Ag2PbGeSe4 (I-4) (-1% uniaxial strain along [110]) was studied in DFT-PBE, where its strain-induced change in total energy equals 0.264 meV per atom and its σ_uniaxial (tensile > 0) equals -0.271 GPa. Within DFT-PBE, Hf2ZrTiN4 (P2/m, monoclinic) is found to have an electronic DOS in a window of about ±0.2 eV centered on the Fermi energy of 0.377 states/eV per atom. Ti7V (P-6m2, hexagonal) (+2% biaxial strain in the (0001) plane) was studied in DFT-r2SCAN, where its electronic DOS in a window of about ±0.2 eV centered on the Fermi energy equals 1.204 states/eV per atom. Within DFT-PBEsol, Sn3GeSe4 (Imma, orthorhombic) (remark: doubtful: the cells may differ in a second way, such as a distortion that only some of them made, so their differences needn't come from the stated change) is found to have an energy relative to the P4/mmm ordering of -3.089 meV per atom. Within DFT (LDA), Mn2PBr (P3m1, trigonal) is found to have a mean Fermi velocity ⟨v_F⟩ of 1.760 10⁵ m/s and a largest atomic spin magnetic moment of 3.293 μ_B. Within DFT-r2SCAN, a two-dimensional crystal of Ge2MoCrTe6 (+2% biaxial strain in its plane) is found to have an E_vac − E_VBM of 5.54 eV. In the lab, LaNbO4 (C2/c) shows a volume of 13.95 Å³/atom (diffraction). LaNbO4 (Cmmm) was studied in MACE-MPA-0 (machine-learned potential), where its V/N equals 15.2 A^3/atom. Cu3TaTe3Se (R3m, rhombohedral) (+1.2% biaxial strain in the (10-10) plane) was studied in r2SCAN0, where its calculated bandgap energy equals 2.50 eV. TaSi3C2Ge2 (P3m1, trigonal) (at 4 GPa) was studied in MACE-MPA-0 (machine-learned potential), where its V/N equals 14.0 A^3/atom. Within PBE+D3(BJ), W4SeS7 (Cm, monoclinic) (-0.8% biaxial strain in the (100) plane) is found to have a calculated bandgap energy of 0.89 eV. Ag2O (P-3m1, trigonal) (on the lattice of Ag2F) was studied in revPBE+D3(BJ), where its density of states at the Fermi level equals 1.035 states/eV per atom, its mean Fermi velocity ⟨v_F⟩ equals 1.949 10⁵ m/s, its Voigt–Reuss–Hill shear modulus equals 24.53 GPa, its E_Hill equals 66.14 GPa, its C11 equals 124.1 GPa and its C12 equals 63.00 GPa. AsI3 (R-3) (at 1 GPa) was studied in DFT-r2SCAN, where its average electron effective mass equals 0.50 m0. CdMgSSe (P3m1, trigonal) (+1% biaxial strain in the (11-20) plane) was studied in DFT-PBEsol, where its average electron effective mass equals 0.16 m0. Al8Te4Se3S (P3m1) (on the lattice of Ga8Te4Se3S) was studied in r2SCAN+D3(BJ), where its calculated lowest direct band-gap energy E_dir equals 1.471 eV. Within DFT-r2SCAN, NaCo3F7 (C2/c, monoclinic) is found to have a net magnetic moment μ of 0.82 μ_B/atom. Within DFT-PBE, Hf4CN3 (Cmmm, orthorhombic) (-0.5% biaxial strain in the (001) plane) is found to have a longest C bond length in the first coordination shell of 2.269 Å and a lattice strain perpendicular to the (001) planes of 0.313 %. Experimentally, unstrained YRh2 (Fd-3m) has a volume of 17.49 Å³/atom (diffraction). Within CHGNet 0.3.0 (machine-learned potential), YRh2 (Fd-3m, cubic) (-0.75% biaxial strain in the (001) plane) is found to have a V/N of 18.0 A^3/atom. Within DFT-PBEsol, YHfFe4 (F-43m, cubic) (spins ferromagnetic) is found to have an electronic DOS in a window of about ±0.2 eV centered on the Fermi energy of 0.729 states/eV per atom, a spin polarization ratio near the Fermi energy of 13.94 % and a largest atomic spin magnetic moment of 1.761 μ_B. V2Ti2CN3 (Pmm2, orthorhombic) was studied in PET-MAD-S 1.6 (machine-learned potential), where its softest optical mode frequency at q = 0 (negative if unstable) equals -119.3 cm^-1. YLiH2F2 (R3m) was studied in GW (G0W0@PBE), where its calculated bandgap energy equals 6.33 eV. Within DFT-PBEsol, InAlO3 (R32) (+2% biaxial strain in the (10-10) plane, other dimensions held) is found to have a mean nearest-neighbor separation of 1.991 Å, a minimum distance from In to its nearest neighbors of 2.092 Å and a longest In bond length in the first coordination shell of 2.326 Å. ScPb2NbO6 (P4/mmm, tetragonal) was studied in MACE-MPA-0+D3(BJ) (machine-learned potential) (remark: without LO-TO splitting), where its highest-frequency Γ mode without LO–TO splitting equals 734 cm^-1. Within DFT-PBE, a two-dimensional crystal of MoSe2 (+2% uniaxial strain in its plane, at right angles to a shortest lattice vector, other dimensions held) is found to have a softest optical mode frequency at q = 0 (negative if unstable) of 159.6 cm^-1. Within SCAN, a sheet of Ga4Se3S (+0.5% biaxial strain in its plane) (remark: doubtful) is found to have a directionally averaged hole effective mass (harmonic mean) of 2.557 m0. Within LDA (VWN), ZrBr (R-3m) (remark: doubtful) is found to have an electronic DOS in a window of about ±0.2 eV centered on the Fermi energy of 0.205 states/eV per atom. Within DFT-r2SCAN, K2MnF4 (I4/mmm, tetragonal) is found to have a calculated bandgap energy of 2.95 eV. MgBe2As2 (P-3m1, trigonal) was studied in PBEsol+D3, where its V/N equals 15.3 A^3/atom. Within HSEsol, a two-dimensional crystal of MnTiCl6 is found to have an E_vac − E_VBM of 7.67 eV. Within optB86b-vdW, Ge3C5 (P-43m) is found to have an average electron effective mass of 0.35 m0. Within PET-OMat-S (machine-learned potential), Sn2CGe (P3m1, trigonal) is found to have a softest optical mode frequency at q = 0 (negative if unstable) of 54.44 cm^-1. KNaCl2 (P-3m1, trigonal) was studied in DFT (LDA), where its average electron effective mass equals 0.40 m0. Within DFT-PBEsol, PdCuSn2 (P-3m1) is found to have a formation energy of -0.32 eV/atom.